DFT results

| formula | symmetry | theory | remark | result | observed |
|---|---|---|---|---|---|
| KBe2(BO3)F2 | R32 | r2SCAN+rVV10 | - | shear modulus μ 42 GPa; Young's modulus 101 GPa | - |
| LiVF3 | P6322 | r2SCAN+U | - | maximum on-site magnetic moment 2.18 μ_B; net magnetization 0.00 T; energy advantage of parallel spin alignment over the best alternative arrangement -211 meV per magnetic atom | - |
| LiScSe2 | C2/m | r2SCAN+D4 | - | mass per unit volume 4.32 g/cc; E_hull (compound itself excluded from the hull) 38 meV per atom | - |
| NiFeCl4 | Imma | r2SCAN+rVV10 | - | formation energy per atom -1.14 eV atom⁻¹ | - |
| Ga4VO8 | C2/m | r2SCAN+U | the magnetic order is undecided | magnetization M 0.08 μ_B/atom | - |
| ZrNTe | P4/nmm | r2SCAN+rVV10 | - | formation energy per atom -1.24 eV atom⁻¹ | - |
| RhNbO4 | Cmm2 | r2SCAN | - | computed VBM–CBM gap 0.72 eV | - |
| Mo2C | Pnnm | PBE | - | volume per atom 12.5 Å³/atom | - |
| SrPd2AuSb | P4/nmm | r2SCAN | - | volume per atom 22.4 Å³/atom | - |
| ZnBeSiO4 | I212121 | r2SCAN | - | clamped-ion permittivity ε∞ computed with the r2SCAN functional 3.11 | - |
| NaAuS | Fddd | PBE | - | shear modulus μ 9.8 GPa; Young's modulus 27 GPa | - |
| LaSbOTe2 | R-3m | HSE06 | - | computed VBM–CBM gap 1.31 eV | - |
| LaFeSbO6 | P1 | r2SCAN | - | magnetization M 0.00 μ_B/atom | - |
| BaNbO2N | P4mm | HSE06 | - | computed VBM–CBM gap 2.55 eV | BaNbO2N (alloy, Pm-3m): band gap 1.79 eV (diffuse reflectance) |
| Li2PdCl4 | C2/m | HSEsol | - | volume per atom 19.8 Å³/atom | - |
| IrSi2 | Fm-3m | PBE | - | mass per unit volume 8.81 g/cc; cohesive energy (E_coh) 5.99 eV atom⁻¹; total DOS at the Fermi energy 0.37 per eV per atom | - |
| NaAlSi2O6 | P-4 | r2SCAN | - | magnetization M 0.00 μ_B/atom | - |
| Mn2VO5 | C2/c | r2SCAN+U | - | maximum altermagnetic spin splitting 0.27 eV; average altermagnetic spin splitting 0.080 eV; E(lowest non-altermagnetic order) − E(lowest altermagnetic order) 4.3 meV per magnetic atom | - |
| NaCl-type HgTe | - | r2SCAN+D4 | - | volume per atom 27.8 Å³/atom | HgTe (F-43m): volume 33.50 Å³/atom (diffraction) |
| SrFeH8 | I-4m2 | r2SCAN | - | volume per atom 8.1 Å³/atom | - |
| Cs2CdICl3 | P21/m | r2SCAN+rVV10 | - | magnetization M 0.00 μ_B/atom | - |
| KAcTe2 | Fm-3m | r2SCANh | - | volume per atom 34.4 Å³/atom | - |
| YOs2Ga3 | Cmmm | r2SCAN | - | volume per atom 17.0 Å³/atom | - |
| MgWO4 | Imma | r2SCAN | - | formation energy per atom -2.52 eV atom⁻¹ | MgWO4 (P2/c): formation enthalpy -345.2 kcal/mol (298 K) |